First-principles data

DFT (LDA) run on NaNO2 in Imm2, (100) plane strained biaxially by -1.2% finished: volume per atom = 12.0 A^3/atom; vs observed: unstrained NaNO2 (Imm2): volume = 13.83 Å³/atom (diffraction)
LAK run on V2NbN3 in P-6 finished: volume per atom = 10.4 A^3/atom
DFT-PBEsol run on Cs3BrI2 in C2/m finished: volume per atom = 43.5 A^3/atom
MACE-MPA-0 (machine-learned potential) run on ScInGa2N4 in R3m finished: volume per atom = 11.0 A^3/atom
DFT (LDA) run on Ge2BiGaSe5 in P3m1 finished: volume per atom = 22.4 A^3/atom
optB88-vdW run on WV3SeTe7 in Pm finished: volume per atom = 25.6 A^3/atom
GFN1-xTB (tight binding) run on WMoSe4 in P-6m2, (0001) plane strained biaxially by +3% finished: volume per atom = 20.4 A^3/atom
PET-OMat-S (machine-learned potential) run on In4BP3As2 in R3m finished: volume per atom = 24.7 A^3/atom